Simulation summary

[PET-OMAD-S+D3(BJ) (machine-learned potential)] Al6P5As (No. 156): volume = 20 Å³ per atom
[DFT (PBEsol)] Zn3CaSeTe3 (No. 160), at 2 gigapascals: volume = 28 Å³ per atom
[DFT (r2SCAN)] Zr2OS (P63/mmc): density of states within about 0.2 eV of the Fermi level = 0.353 states/eV per atom
[BLYP] IrFeSi2 (No. 123): density of states within about 0.2 eV of the Fermi level = 0.420 states/eV per atom, mean Fermi velocity = 5.419 10⁵ m/s
[r²SCAN+D3(BJ)] zirconium disulphide (ZrS2) (No. 166), biaxial ε∥ = -0.5%, (0001) plane: calculated smallest direct gap = 1.836 eV
[DFT (PBEsol)] CoLi2Ba2O2Se2 (No. 139): transverse speed of sound in a polycrystal = 2.637 km/s, elastic Debye temperature = 331.9 K
[DFT (PBEsol)] HgCa3F8 (No. 221): volume = 14 Å³ per atom
[hybrid DFT (HSE06)] CdHgZn2S4 (R3m), -3% uniaxial strain along [11-20] (remark: without LO-TO splitting): highest zone-center phonon frequency = 334 cm⁻¹
[PET-OMat-S (machine-learned potential)] Y4SeS5 (P-1): shear modulus (Hill average) = 30.21 GPa, Young's modulus (Hill average) = 75.46 GPa, highest zone-centre vibration of the computed cell = 297.9 cm⁻¹, energy of mixing from Y2Se3 and Y2S3 in the C2/c structure = -3.833 meV/atom, Poisson's ratio (Hill average) = 0.249, longitudinal speed of sound in a polycrystal = 4.934 km/s
[DFT (r2SCAN)] CsGeSbBr6 (No. 149) (remark: doubtful): hole mass (harmonic mean over directions) = 4.614 m_e
[hybrid DFT (HSE06)] LiPdSr2N (No. 123): volume = 22 Å³ per atom
[MVS] α-BaZrP2O8 (C2/m): calculated smallest direct gap = 5.177 eV
[DFT (r2SCAN)] Cu2BaO2 (No. 141), at 3 gigapascals: volume = 16 Å³ per atom [measured: Cu2BaO2 (I41/amd) at ambient pressure: volume 16.48 Å³/atom (diffraction)]
[DFT (r2SCAN)] Ag3Ni2 (No. 166): formation energy = 0.3 eV per atom
[MACE-MPA-0 (machine-learned potential)] La2BaO4 (No. 63) (remark: without LO-TO splitting): highest zone-center phonon frequency = 520 cm⁻¹
[SCAN+rVV10] Ni2YP2 (No. 164): formation energy = -1.0 eV per atom